{"compound": "lithiophilite (LiMnPO4)", "method": "B3LYP", "computed E_gap [eV]": 5.5}
{"compound": "Bi4GeTe7", "space_group": "P-3m1", "method": "r2SCAN+D4", "computed E_gap [eV]": 0.9, "lab value": "band gap 0.21 eV (powder, temperature dependence of resistivity in the intrinsic region)"}
{"compound": "huanzalaite (MgWO4)", "system": "r2SCAN-optimized structure", "method": "G₀W₀@r2SCAN, plus r2SCAN's shift by spin-orbit coupling", "computed E_gap [eV]": 5.4, "lab value": "band gap 4.06 eV (wolframite, direct, optical absorption)"}
{"compound": "Pb3(B3O7)(NO3)", "space_group": "Pnma", "method": "HSE06, corrected for spin-orbit coupling", "computed E_gap [eV]": 4.3}
{"compound": "Sr2CaWO6", "space_group": "P21/c", "system": "on the r2SCAN structure", "method": "HSE06 hybrid DFT", "computed E_gap [eV]": 4.6, "lab value": "band gap 3.51 eV (double perovskite, powder, optical gap quoted from earlier work)"}
{"compound": "hauerite (MnS2)", "method": "B3LYP", "computed E_gap [eV]": 2.7, "lab value": "band gap 2.0 eV (approximate value quoted from Zhou et al.)"}
{"compound": "Th2S3", "space_group": "Pnma", "method": "revPBE", "computed E_gap [eV]": 0.0}
{"compound": "TiS3", "space_group": "P21/m", "method": "B3LYP", "remark": "it relaxed far from the starting structure", "computed E_gap [eV]": 1.6, "lab value": "band gap 1.0 eV"}
{"compound": "weissbergite (TlSbS2)", "space_group": "P-1", "system": "on the r2SCAN+rVV10 structure", "method": "HSE06 with spin-orbit coupling", "computed E_gap [eV]": 1.8, "lab value": "band gap 1.42 eV (thermal gap, conductivity vs temperature)"}
{"compound": "La2Ti2O7", "space_group": "P21", "system": "r2SCAN-optimized structure", "method": "DD-RSH-CAM with spin-orbit coupling", "computed E_gap [eV]": 5.6, "lab value": "optical gap 4.0 eV"}
{"compound": "Ag5SbS4", "space_group": "Cmc21", "system": "r2SCAN-optimized structure", "method": "HISS", "computed E_gap [eV]": 2.0, "lab value": "band gap 1.62 eV (stephanite, powder, diffuse reflectance spectroscopy)"}
{"compound": "CaSnSiO5", "space_group": "C2/c", "method": "HSE06 hybrid DFT", "computed E_gap [eV]": 5.3}